DFT results

1. rhombohedral NbVC<sub>2</sub> in R-3m, no. 166: r2SCAN crystal density 6.87 g/cm³, formation energy with respect to competing phases 84 meV atom⁻¹, cohesion energy 7.12 eV atom⁻¹, electronic density of states at the Fermi level N(E<sub>F</sub>) 0.39 per eV per atom
2. orthorhombic BaH<sub>2</sub>: r2SCAN net magnetization 0.0 Bohr magnetons per atom
3. tetragonal LuPd<sub>2</sub>Si<sub>2</sub> in I4/mmm, no. 139: r2SCAN cell volume per atom 17 Å³/atom
4. niobium-doped WSe<sub>2</sub> with a dopant concentration of 10^20.5 cm⁻³, annealed at 800 °C after growth at 1000 °C, an anion share of 0.5 and a hydrogen partial pressure of 10^−1.5 bar: VASP (PBEsol with hybrid band edges) log10 of the hole concentration in cm⁻³ 20.50, acceptor transition level relative to the VBM 0.139 eV, log10 of the solubility limit in cm⁻³ 20.80, μ − μ<sub>sat</sub> -0.172 eV
5. tetragonal YSc<sub>4</sub>CO<sub>4</sub> in I4/m, no. 87: r2SCAN crystal density 4.77 g/cm³, formation energy with respect to competing phases 78 meV atom⁻¹, cohesion energy 6.65 eV atom⁻¹, electronic density of states at the Fermi level N(E<sub>F</sub>) 0.33 per eV per atom
6. trigonal BaAlGeH in P3m1, no. 156: r2SCAN+rVV10 cell volume per atom 21 Å³/atom [expt.: volume = 21.32 Å³/atom (300 K, diffraction)]
7. triclinic Nb<sub>3</sub>Sn<sub>7</sub> in P-1, no. 2: r2SCAN+rVV10 ΔE<sub>f</sub> -0.1 eV atom⁻¹
8. HfN on 2.4 nm HfO2 and 0.5 nm SiO2, oxygen plane with 2 N: Tsu-Esaki tunnelling with the PBEsol/HSE06 barrier and PBEsol band mass log₁₀ of the gate current density J<sub>g</sub> -3.64 A/cm²
9. tetragonal MgGaAlTe<sub>4</sub> in I-4, no. 82: r2SCAN+rVV10 cell volume per atom 32 Å³/atom
10. cubic Hf<sub>2</sub>RePd in Fm-3m, no. 225: r2SCAN+rVV10 ΔE<sub>f</sub> -0.6 eV atom⁻¹
11. hexagonal AcGaSi (11-20) in P-6m2, no. 187: r2SCAN specific surface energy 0.9 J/m2
12. rhombohedral Ca<sub>2</sub>PI in R-3m, no. 166: r2SCAN+rVV10 cell volume per atom 29 Å³/atom [expt.: volume = 29.75 Å³/atom (diffraction)]